Calculated properties

formula  space group  case  method  result  experimental value
cubic MoC  Fm-3m  at 3 GPa  DFT-PBEsol  cell volume per atom 10 Å3/atom  -
Mn2AlB2 MAB phase  Cmmm  spins ferromagnetic  DFT-PBE  a 2.893 Å; lattice constant b 11.07 Å; lattice constant c 2.830 Å; crystallographic density Dx 5.807 g/cm^3; nearest-neighbor distance averaged over all atoms 2.007 Å  Mn2AlB2 (Cmmm): a = 2.922, b = 11.072, c = 2.897 Å (powder XRD, on the paper's own axes)
SnSi3O8  C2/m  on the lattice of GeSi3O8  DFT-r2SCAN  theoretical minimum vertical band gap 5.268 eV  -
Fe2Co2Au3  I4mm  on the lattice of Fe2Co2Ni3  DFT-PBE  theoretical bandgap 0.0 eV  -
rhombohedral ordered ZnS0.75Se0.25  R-3m  P = 1.5 GPa  PET-OMat-S (machine-learned potential)  cell volume per atom 17 Å3/atom  -
Au3Cd2  P-3m1  -  DFT-PBE  theoretical bandgap 0.0 eV  -
rock-salt gallium phosphide  Fm-3m  -  DFT (LDA)  cell volume per atom 16 Å3/atom  GaP (F-43m): volume 20.24 Å³/atom (diffraction)
MoTeBr  F-43m  -  GLLB-SC  theoretical minimum vertical band gap 1.024 eV  -